Simulation summary

We ran HSE06@PBE on the (11-20) surface of Ca2NF in R-3m (7.1 Å film) and found that its theoretical E_gap is 1.80 eV.

We ran PBE+U on a (100) slab of zirconium titanate in C2/m (10.1 Å thin film) (remark: doubtful: it includes the strain energy of another functional's geometry) and found that its surface energy γ is 1.12 J/m^2.

When Cd3Br2Cl4 in P-1 is calculated with PBE+D3(BJ), the formation energy per atom is -1.16 eV per atom.

When a (100) slab of NaGa4 in I4/mmm (8.4 Å thin film) is calculated with rev-vdW-DF2 (remark: doubtful), the DOS within ~0.2 eV of EF is 0.425 states/eV per atom.

We ran r2SCAN meta-GGA on Cd2HgS3 in Cmc21 and found that its formation energy per atom is -0.63 eV per atom.

We ran HSE06@PBE on a two-dimensional (2D) nanosheet of AgP2BiSe6 in R-3 (layer count 1) (remark: doubtful) and found that its ionisation energy is 6.26 eV.

We ran r²SCAN+SOC on a (11-20) slab of PbSiGe2 in P3m1 (4.2 Å thin film) (remark: doubtful: it includes the strain energy of another functional's geometry) and found that its surface energy γ is 0.67 J/m^2.

When a (0001) slab of corundum-type diindium trioxide (12.1 Å thin film) is calculated with GGA-PBEsol, the surface energy γ is 1.22 J/m^2.

When a sheet of Hf2TiSe6 in C2/m (2 layers) is calculated with DFT-LDA, the E_vac − EF is 5.59 eV.

We ran GGA-PBE on Ti2Ni2SnSi in Pmn21 and found that its DOS within ~0.4 eV of EF is 0.665 states/eV per atom.

We ran PBEsol+U on dinickel orthosilicate spinel and found that its largest on-site spin moment is 1.749 μ_B. In the lab, Ni2SiO4 (Pnma) shows an ordered moment of 2.08 μB (for Ni, 2 K, neutron powder diffraction).

We ran r2SCAN meta-GGA on the (110) surface of MnFeB8 in P2/m (5.0 Å film) and found that its DOS within ~0.2 eV of EF is 0.142 states/eV per atom, its spin polarization ratio near the Fermi energy is 3.41 % and its largest on-site spin moment is 0.880 μ_B.

We ran PBE+D3(BJ) on a two-dimensional (2D) nanosheet of diphosphorus triselenide in P21/c (2L) and found that its conduction band minimum below the vacuum level is 3.69 eV.

When a (11-20) slab of ZrNbN2 in P-6m2 (6.1 Å thin film) is calculated with AM05, the DOS within ~0.2 eV of EF is 0.538 states/eV per atom.

We ran GGA-PBE on a (11-20) slab of CuInSSe in R3m (6.0 Å thin film) and found that its mean nearest-neighbor separation is 2.365 Å, its separation of the film's two opposite outermost atomic planes is 4.410 Å and its shortest interatomic distance is 2.228 Å.

When a (11-20) slab of SnGe2SeTe2 in P3m1 (6.3 Å thin film) is calculated with GGA-PBEsol, the mean nearest-neighbor separation is 2.652 Å, the separation of the film's two opposite outermost atomic planes is 4.164 Å and the shortest interatomic distance is 2.562 Å.